{"compound": "Cs2PdSe8", "space_group": "I4_1/acd", "method": "optB88-vdW", "lattice constant a [Å]": 15.077, "lattice parameter c [Å]": 12.919}
{"compound": "orthorhombic LuFeO3", "space_group": "Pnma", "method": "HSE06+D3", "lattice constant a [Å]": 5.519, "lattice parameter b [Å]": 7.518, "lattice parameter c [Å]": 5.173, "observed": "a = 5.215, b = 5.554, c = 7.564 Å (orthorhombic perovskite, Pbnm setting, powder XRD, on the paper's own axes)"}
{"compound": "orthorhombic CsPbBr3", "method": "RPBE", "C33 [GPa]": 19.9, "C44 [GPa]": 5.1, "C66 [GPa]": 5.7}
{"compound": "alpha-SnSe", "space_group": "Pnma", "method": "vdW-DF-cx", "K_0 [GPa]": 37, "observed": "bulk modulus 31 GPa (isothermal)"}
{"compound": "Ag8SiS6", "space_group": "Pna21", "method": "DFT-PBE", "remark": "it relaxed far from the starting structure", "volume [Å^3/atom]": 20.6, "observed": "volume 19.59 Å³/atom (diffraction)"}
{"compound": "Bi3O4Cl", "space_group": "C2/c", "method": "DFT-HSE06", "lattice constant a [Å]": 19.524, "lattice parameter b [Å]": 5.714, "lattice parameter c [Å]": 5.764, "unit-cell angle β [degrees]": 105.41}
{"compound": "cubic KTaO3", "method": "DFT (LDA)", "C33 [GPa]": 490, "C44 [GPa]": 101, "C66 [GPa]": 101, "observed": "C44 109 GPa (at room temperature)"}
{"compound": "Ba2HgS5", "space_group": "Pnma", "method": "r2SCAN+D4", "volume [Å^3/atom]": 27.6, "observed": "volume 27.67 Å³/atom (293 K, diffraction)"}
{"compound": "K2PdSe10", "space_group": "Pbam", "method": "PBE0", "computed minimum direct band gap [eV]": 2.54}
{"compound": "Ca2Ge", "space_group": "Pnma", "method": "BEEF-vdW", "volume [Å^3/atom]": 28.5, "observed": "Ca2Ge (P63mc): volume 31.39 Å³/atom (diffraction)"}
{"compound": "rhombohedral Sb2Te3", "space_group": "R-3m", "method": "RPBE", "remark": "it relaxed far from the starting structure", "ε_∞": 19.5, "observed": "electronic permittivity 51 (in the basal plane)"}
{"compound": "marcasite-type RuP2", "method": "r2SCAN+D4", "E_f [eV atom⁻¹]": -0.72}
{"compound": "Li(H2SeO3)(HSeO3)", "space_group": "Pc", "method": "DFT-HSE06", "computed VBM–CBM gap [eV]": 6.00, "observed": "optical gap 4.9 eV (single crystal, 293 K, optical absorption edge)"}
{"compound": "UO2", "space_group": "Fm-3m", "method": "r2SCAN+D3", "computed VBM–CBM gap [eV]": 0.40, "observed": "band gap 2.0 eV (fluorite)"}
{"compound": "Ta3N5", "space_group": "Cmcm", "system": "structure relaxed at the r²SCAN level", "method": "DFT-HSE06", "computed VBM–CBM gap [eV]": 2.23}
{"compound": "BaV2O6·H2O", "space_group": "P2_12_12_1", "method": "r2SCANh", "effective isotropic shear modulus μ [GPa]": 18.0, "isotropic modulus of elasticity E [GPa]": 46.0, "polycrystalline Poisson's ratio ν": 0.275, "C11 [GPa]": 63.7, "C12 [GPa]": 30.6, "C13 [GPa]": 24.4}